Computed values

r2SCAN gives MgZn₄O₅ [I4̄m2] a calculated band gap of 1.54 eV. In the lab, Zn0.8Mg0.2O (alloy, wurtzite, P63mc) shows an optical gap of 3.75 eV (film, 300 K, nominal composition, Mg fraction 0.1725 by EDX, Tauc plot of absorption).
HSE06@PBE gives HfGeSiS6 [P2] a calculated band gap of 2.44 eV.
r2SCAN predicts that La₃AgSiS₇ [P6₃] (ε_[0001] = -0.75%, uniaxial) has a calculated band gap of 2.25 eV.
PBEsol gives Ti₂AlCu [P4/mmm] a calculated band gap of 0.00 eV.
GW (G0W0 from PBE) predicts that Ga2AlAs3 [P3m1] (+2% uniaxial strain along [11-20]) has a calculated band gap of 1.01 eV.
r2SCAN predicts that Li2GaAlO4 [C2/m] (+3% biaxial strain in the (001) plane, other dimensions held) has a calculated band gap of 5.29 eV.
HSE06 predicts that 1T-HfS₂ has a calculated band gap of 1.63 eV. In the lab, HfS2 (P-3m1) shows a band gap of 2.01 eV (CdI2-type layered hexagonal, single crystal, 300 K, optical absorption).
r²SCAN+rVV10 gives Pb3ZrSn2O9 [P-3m1] a calculated band gap of 3.13 eV.
SCAN gives ZrSiO4 [F-43m] a calculated band gap of 5.38 eV. In experiments on ZrSiO4 (phase not stated), the band gap is 6.5 eV (approximate).
PBEsol0 predicts that Cd3SeTe2 [Imm2] (at 2 GPa) has a calculated band gap of 2.12 eV.
r²SCAN+D3(BJ) gives MoReSe₄ [P6̄m2] (under an applied pressure of 1.5 GPa) a calculated band gap of 0.00 eV.
HSE06 predicts that cubic perovskite CsSnF₃ has a calculated band gap of 2.21 eV.
HSE06 predicts that Y₂HfZrO₇ [Cm] has a calculated band gap of 6.00 eV.
HSE06 predicts that a 2D sheet of WMoSe₄ (uniaxial strain εxx = +2.25%, x ∥ shortest lattice vector) has a calculated band gap of 2.03 eV.
r²SCAN+D3(BJ)-ATM gives NbWS₄ [P6̄m2] a calculated band gap of 0.00 eV.
PBE predicts that PtNi₃GeSi₃ [Pm] ((001) in-plane biaxial strain of -1.2%) has a calculated band gap of 0.00 eV.
PBE0@PBE gives Cd₂Zn₂S₃Se [P3m1] ((0001) in-plane biaxial strain of -3%) a calculated band gap of 2.81 eV.
r2SCAN predicts that Al₂TaVO₈ [P2] (cell parameters taken from Al₂TaNbO₈) has a calculated band gap of 1.93 eV.
HSE06@PBE predicts that Ga4SeS3 [P-3m1] (P-3m1 order with 0% unlike pairs) has a calculated band gap of 2.13 eV.
SCAN predicts that rock-salt AgBr has a calculated band gap of 1.15 eV. When it is measured, the band gap is 2.68 eV (4.2 K, analysis of the indirect optical absorption edge).
HSE03 predicts that rutile TiO₂ [P4₂/mnm] has a calculated band gap of 3.10 eV. When TiO2 (P42/mnm) is measured, the band gap is 3.0 eV (rutile, direct).
PBEsol predicts that In₅AlP₆ [Cm] has a calculated band gap of 0.90 eV.
PBE0@PBE predicts that defect chalcopyrite CdAl₂Te₄ (ε_[100] = +1%, uniaxial) has a calculated band gap of 2.93 eV.
PBE predicts that KTiOTe [Pmm2] ((010) in-plane biaxial strain of +1%) has a calculated band gap of 0.00 eV.